Simulation summary

[r2SCAN] Mg3Zr2 [R-3m]: K_0 = 55 GPa
[r2SCAN] BaLaAu2 [Pmn21]: K_0 = 48 GPa
[r2SCAN] Sr4CaAl9 [R-3m]: K_0 = 46 GPa
[r2SCAN] Ta3V2W4 [P-3m1]: K_0 = 242 GPa
[r²SCAN+rVV10] AgBS2 [C2/c]: K_0 = 36 GPa
[r²SCAN+rVV10] SnGeS2 [Pmn2_1]: K_0 = 32 GPa
[r²SCAN+rVV10] Mn4In4Se5S5 [Cm]: K_0 = 40 GPa
[r²SCAN+rVV10] vacancy-ordered double perovskite Cs2TeBr6: K_0 = 15 GPa; vs expt.: bulk modulus = 14 GPa (powder, synchrotron X-ray diffraction to 10.3 GPa in neon)